Computed values

formula; space group; method; remark; formation energy per atom [eV per atom]; experiment
tetragonal Ag2CuS4Sb; I-42m; PBEsol+D3(BJ); doubtful: it includes the strain energy of another functional's geometry; -0.1; -
trigonal HfSe2SnTe2; P3m1; DFT (LDA); -; -0.6; -
cubic AsBa2InO6; Fm-3m; DFT (PBEsol); -; -2.1; -
orthorhombic B2Cd2Co3; Cmmm; hybrid DFT (HSE06); -; 0.0; -
monoclinic Br2CaH4S2; C2/m; hybrid DFT (HSE06); -; -0.8; -
triclinic Ge3Mg4N8Sn; P1; DFT (r2SCAN); -; -0.7; -
Ni3Si; Pm-3m; DFT (PBEsol); -; -0.5; formation enthalpy -149 kJ/mol (298 K)
CdGa2O4 spinel; -; vdW-DF-C09; -; -1.9; formation enthalpy -1356 kJ/mol (298 K, Kubaschewski's thermochemical tables)
trigonal Ca2O3Sr; P-3m1; DFT (r2SCAN); -; -3.1; -
K3TeH; Pm-3m; SG4; -; -0.6; -
orthorhombic N4Nb2RuTa; Pmm2; DFT (r2SCAN); -; -0.8; -
trigonal Pb2SSe2Te; P3m1; rVV10; -; -0.1; -